DFT results

Compound	Space group	Case	Functional	Remark	Result	measured
hexagonal CaBaOS	P63mc, no. 186	-	GGA-PBEsol	-	elastic stiffness c33 65.41 GPa; elastic stiffness c44 24.22 GPa; νH 0.340; speed of sound (longitudinal, polycrystalline) 4.571 km s⁻¹; speed of sound (shear waves, polycrystal) 2.253 km s⁻¹; Debye temperature from elastic constants 257.1 K	-
tetragonal Al5Ir4W	P4/mmm, no. 123	-	GGA-PBEsol	-	mean atomic volume 13.7 A^3/atom	-
Pt4AlGa3Ge4	P-43m	+2% uniaxial strain along [001], other dimensions held	r²SCAN	without LO-TO splitting	maximum zone-center phonon frequency (no LO-TO splitting) 265 cm⁻¹	-
MnIn	P6/mmm	-	HISS	without LO-TO splitting	maximum zone-center phonon frequency (no LO-TO splitting) 237 cm⁻¹	-
tetragonal Cd2GeSiP4	I-4, no. 82	-	SOGGA	-	enthalpy of formation -0.12 eV/atom	-
Ca2MgTeS2	C2/c	-	EV93	-	calculated VBM–CBM gap 2.62 eV	-
orthorhombic Sr4Ba3O7	Immm, no. 71	-2.4% uniaxial strain along [001]	GGA-PBEsol	-	mean atomic volume 18.3 A^3/atom	-
antiperovskite Ca3SnO	Pm-3m	-0.75% biaxial strain in the (111) plane	vdW-DF2	without LO-TO splitting	maximum zone-center phonon frequency (no LO-TO splitting) 290 cm⁻¹	-
rhombohedral Ba2PCl	R-3m, no. 166	-	GGA-PBEsol	-	mean atomic volume 33.9 A^3/atom	volume 35.15 Å³/atom (diffraction)
monoclinic CaOBr	C2/m, no. 12	-	rVV10	-	lowest zone-center optical phonon frequency (negative if imaginary) 60.62 cm⁻¹	-
monoclinic Zn4Hg2TeSSe4	C2, no. 5	+1.2% shear strain between [100] and [010]	HSE06	-	lowest zone-center optical phonon frequency (negative if imaginary) 24.93 cm⁻¹	-
rhombohedral ordered Si0.125Ge0.875	R3, no. 146	-	GGA-PBEsol	-	mean atomic volume 20.4 A^3/atom	-
tetragonal Ag3TaTi4	P4/mmm, no. 123	-	EAM (force field)	without LO-TO splitting	maximum zone-center phonon frequency (no LO-TO splitting) 227 cm⁻¹	-
Mg2SnPbPAs3	P1	-	HISS	-	lowest zone-center optical phonon frequency (negative if imaginary) 65.63 cm⁻¹	-
La4P3Se	I4/mmm	-	GGA-PBEsol	-	mean atomic volume 26.8 A^3/atom	-
orthorhombic GaAl3As3Bi	Pmm2, no. 25	-	GGA-PBEsol	-	lowest zone-center optical phonon frequency (negative if imaginary) 41.96 cm⁻¹; isotropic average of the lattice thermal conductivity tensor at 300 K 14.16 W/mK; isotropic average of the lattice thermal conductivity tensor at 300 K in the absence of isotopic disorder 14.24 W/mK	-
BaSrBiI	R3m	-	LDA	-	mean atomic volume 40.4 A^3/atom	-
orthorhombic ordered Sn0.5Ge0.5O2	Cmmm, no. 65	+3% biaxial strain in the (001) plane	rigid-ion Morse (force field)	-	mean atomic volume 11.1 A^3/atom	-
tetragonal GaZrSc	P4/nmm, no. 129	-	HISS	-	mean atomic volume 20.7 A^3/atom	-
CsK2RbAu2P2	Pm	-2% biaxial strain in the (001) plane	HSE06	-	calculated VBM–CBM gap 1.46 eV	-
tetragonal MoW2Ta2	I4mm, no. 107	+3% uniaxial strain along [100], other dimensions held	r²SCAN+SOC	-	DOS near EF (about ±0.2 eV) 0.512 states/eV per atom	-
rhombohedral ordered W0.5Mo0.5S2	R3m, no. 160	-	r²SCAN+rVV10	-	cell parameter a 3.173 Å; unit-cell edge length c 37.30 Å; mass per unit volume 6.248 g/cm^3; average nearest-neighbor distance 2.405 Å	-
monoclinic InCdLiSe3	Cm, no. 8	+1.2% biaxial strain in the (001) plane	MACE-MPA-0 (machine-learned potential)	-	mean atomic volume 28.3 A^3/atom	-
ZnGa2Se4	P-42m	-	GGA-PBEsol	-	mass per unit volume 5.283 g/cm^3; average nearest-neighbor distance 2.431 Å; cell parameter a 5.428 Å; unit-cell edge length c 5.554 Å; average nearest-neighbor distance at the 4-coordinate Zn site 2.443 Å	ZnGa2Se4 (phase not stated): density 5.21 g/cm³ (structure assignment uncertain)
tetragonal CuO	P42/mmc, no. 131	on the lattice of AgO	BEEF-vdW	-	lowest zone-center optical phonon frequency (negative if imaginary) 88.93 cm⁻¹	-
rhombohedral TiBaO3	-	-2.4% uniaxial strain along [1-100]	PET-OMat-S+D3(BJ) (machine-learned potential)	-	strain energy 4.704 meV/atom; uniaxial stress (tension positive) -5.330 GPa	-
trigonal TaSi4C5	P3m1, no. 156	-	SCAN	-	DOS near EF (about ±0.2 eV) 0.262 states/eV per atom	-
ZnHgTi2O6	R3	-	CAM-B3LYP	-	largest normal-mode wavenumber at the simulation cell's Brillouin-zone center 726.1 cm⁻¹	-
tetragonal InZn2AgO4	I-42m, no. 121	-	r²SCAN	-	lowest zone-center optical phonon frequency (negative if imaginary) 50.53 cm⁻¹	-
tetragonal K2O	P42/mnm, no. 136	-	PBEsol+D3(BJ)	-	mean atomic volume 23.9 A^3/atom	K2O (Fm-3m): volume 22.22 Å³/atom (diffraction)
trigonal CdPbSSe	P3m1, no. 156	-	GGA-PBEsol	-	Debye temperature from elastic constants 175.7 K	-
orthorhombic ordered In0.25Al0.75As	Amm2, no. 38	-	GFN1-xTB (tight binding)	-	mean atomic volume 22.1 A^3/atom	-